Simulation summary

crystal & symmetry & case & theory & result & expt. \\
\hline
GaIn3O6 & Cm & (001) in-plane biaxial strain of +2.4% & PET-OMAD-S (machine-learned potential) & energy relative to the unstrained cell 5.502 meV/atom; mean in-plane stress, positive in tension 2.683 GPa & - \\
FeNiB & Fmmm & -1% biaxial strain in the (100) plane & PBEsol & lattice constant a 4.189 Å; lattice constant b 6.899 Å; lattice constant c 7.052 Å; density 8.170 g/cm³; mean distance to the nearest neighbour 2.107 Å; shortest distance from Ni to its first shell of neighbours 2.098 Å & - \\
bcc In & - & - & LDA & volume 25.1 Å³/atom & In (I4/mmm): volume 25.49 Å³/atom (diffraction) \\
InPS4 & I-4 & -1.5% uniaxial strain along [001] & PBE0@PBE & calculated smallest direct gap 4.251 eV & unstrained InPS4 (I-4): band gap 3.44 eV \\
MnCoO3 & R-3 & - & PBE & elastic constant C44 26.62 GPa; largest spin moment on one atom 2.339 μB; Poisson's ratio (Hill average) 0.370; longitudinal speed of sound in a polycrystal 6.717 km/s; transverse speed of sound in a polycrystal 3.052 km/s; elastic Debye temperature 482.6 K & - \\
zinc-blende SiGe & F-43m & -2.25% biaxial strain in the (001) plane, other dimensions held & GFN1-xTB (tight binding) & energy relative to the unstrained cell 13.60 meV/atom; mean in-plane stress, positive in tension -4.420 GPa & - \\
In4PAs2Sb & R3m & - & PBEsol & density 5.444 g/cm³; mean distance to the nearest neighbour 2.625 Å; lattice constant a 4.343 Å; lattice constant c 42.69 Å; mean distance from the In site to its 4 nearest neighbours 2.664 Å & - \\
HfVO4 & R-3m & - & SCAN & density of states within about 0.2 eV of the Fermi level 0.453 states/eV per atom; spin polarisation near the Fermi level 100 %; largest spin moment on one atom 1.131 μB & - \\